r2SCAN predicts that AlGa2InP2As2 (Cm, #8) has a volume per atom of 23 Å³/atom. In the lab, unstrained In2Sr2O5 (Ima2) shows a volume of 15.46 Å³/atom (diffraction). r2SCAN+D3(BJ)+SOC predicts that brownmillerite-type In2Sr2O5 (under uniaxial strain of -1.6% in the [100] direction) has a volume per atom of 15 Å³/atom. GFN1-xTB (tight binding) predicts that GeSi3 (Pmma, #51) (under uniaxial strain of +1% in the [100] direction) has a volume per atom of 23 Å³/atom. r2SCAN0+SOC gives LaSe2 (Immm) (+2.25% biaxial strain in the (010) plane) a volume per atom of 31 Å³/atom. r2SCANh gives Be4NaAs3 (R-3m, #166) a volume per atom of 16 Å³/atom. PET-MAD-S 1.6 (machine-learned potential) predicts that Ag3Si (Pmm2) has a volume per atom of 17 Å³/atom. r2SCAN+rVV10 predicts that Ga2SnSi3O11 (P1) has a volume per atom of 13 Å³/atom. PET-OMAD-S (machine-learned potential) gives Cu8NbTaTi2 (C2/m, #12) (-1% equibiaxial strain in (010)) a volume per atom of 13 Å³/atom. LDA predicts that Sn2Cs2BrCl5 (Cm, #8) has a volume per atom of 31 Å³/atom. PET-OMat-S (machine-learned potential) predicts that Nb3KCs2O9 (P3m1, #156) has a volume per atom of 15 Å³/atom. AM05 gives Zn3Mg2S3Te2 (R3m, #160) (under uniaxial strain of +2% in the [1-100] direction) a volume per atom of 25 Å³/atom. PET-OMAD-S (machine-learned potential) gives Ta2NbV2N5 (P3m1) a volume per atom of 10 Å³/atom. r2SCAN+SOC gives WTaSi2C4 (P3m1, #156) a volume per atom of 12 Å³/atom. LDA gives NiLaAs (P63/mmc, #194) a volume per atom of 19 Å³/atom. When SnS (Pnma) is measured, the volume is 24.31 Å³/atom (diffraction). r2SCAN predicts that herzenbergite (SnS) has a volume per atom of 26 Å³/atom. PET-OMat-S (machine-learned potential) predicts that YNi3Zn2 (Cmmm) has a volume per atom of 15 Å³/atom. Experiment gives unstrained Ta2SrBa3O9 (P63/mmc) a volume of 16.34 Å³/atom (diffraction). PBEsol gives Ta2SrBa3O9 (P-3m1, #164) (+2% equibiaxial strain in (0001)) a volume per atom of 16 Å³/atom. r2SCAN predicts that HgMgSe2 (Cm, #8) has a volume per atom of 28 Å³/atom. PBEsol predicts that Heusler GaIr2Mn has a volume per atom of 14 Å³/atom. vdW-DF3-opt1 predicts that Mo3Nb5 (P4/mmm, #123) has a volume per atom of 17 Å³/atom. BEEF-vdW predicts that AlPtSc (P-62m, #189) has a volume per atom of 18 Å³/atom. GFN1-xTB (tight binding) predicts that Al4NAs3 (Pmm2, #25) has a volume per atom of 19 Å³/atom. Experiment gives unstrained Bi2O3 (P-421c) a volume of 16.91 Å³/atom (diffraction). PBEsol gives HP-Bi2O3 (+1.6% equibiaxial strain in (10-10)) a volume per atom of 16 Å³/atom. SevenNet-0 (machine-learned potential) predicts that InAl3Zn2O8 (R-3m, #166) has a volume per atom of 11 Å³/atom.